{"compound": "TiHfGe2Si2", "space_group": "C2", "method": "LDA", "N(E) within ~0.2 eV of E_F [states/eV per atom]": 0.355}
{"compound": "Nb4CoSi", "space_group": "P4/mcc", "method": "GGA-PBE", "net magnetization [μ_B/atom]": 0.0}
{"compound": "InGa3AlAs5", "space_group": "C2", "system": "C2 order with 50% unlike pairs", "method": "GGA-PBEsol", "density ρ [g/cc]": 5.066, "mean nearest-neighbour distance [angstrom]": 2.476, "lattice parameter a [angstrom]": 5.756, "unit-cell edge length b [angstrom]": 28.71, "c-axis lattice parameter [angstrom]": 5.756, "lattice parameter β (conventional cell) [degrees]": 90.02}
{"compound": "HfZrN", "space_group": "Pm", "system": "+1.5% biaxial strain in the (001) plane", "method": "GGA-PBEsol", "V/N [Å³ per atom]": 16}
{"compound": "Ga4Se3S", "space_group": "P3m1", "method": "PBE+D3(BJ)", "V/N [Å³ per atom]": 24}
{"compound": "Ga6N5P", "space_group": "P3m1", "method": "GGA-PBEsol", "K_0 [GPa]": 156}
{"compound": "AlIn3SbN3", "space_group": "R3m", "method": "MACE-MPA-0 (machine-learned potential)", "lowest ω_opt(Γ) (< 0 if imaginary) [cm^-1]": 79.00}
{"compound": "vacancy-ordered double perovskite cesium tellurium chloride", "system": "-1.5% uniaxial strain along [110]", "measured": "unstrained Cs2TeCl6 (cubic, Fm-3m): density 3.51 g/cm³", "method": "GGA-PBEsol", "density ρ [g/cc]": 3.564, "mean nearest-neighbour distance [angstrom]": 2.788, "minimum first-shell coordination distance d_min of Cs [angstrom]": 3.637, "d_max from Cs to its first coordination shell [angstrom]": 3.699, "mean lateral strain ε_lat [%]": 0.388}
{"compound": "SnPtSe4", "space_group": "P-3m1", "system": "+1.5% biaxial strain in the (0001) plane", "method": "vdW-DF-cx", "V/N [Å³ per atom]": 23}
{"compound": "Ta2CoCu", "space_group": "P4/mmm", "method": "PET-OMat-S (machine-learned potential)", "lowest ω_opt(Γ) (< 0 if imaginary) [cm^-1]": 92.10}
{"compound": "MoPt2Si3", "space_group": "Pmc2_1", "measured": "volume 14.57 Å³/atom (293 K, diffraction)", "method": "GGA-PBE", "V/N [Å³ per atom]": 15}
{"compound": "Gd2Pt6Al3", "space_group": "R-3c", "method": "PBE+U", "largest local magnetic moment (spin contribution) [μB]": 6.900}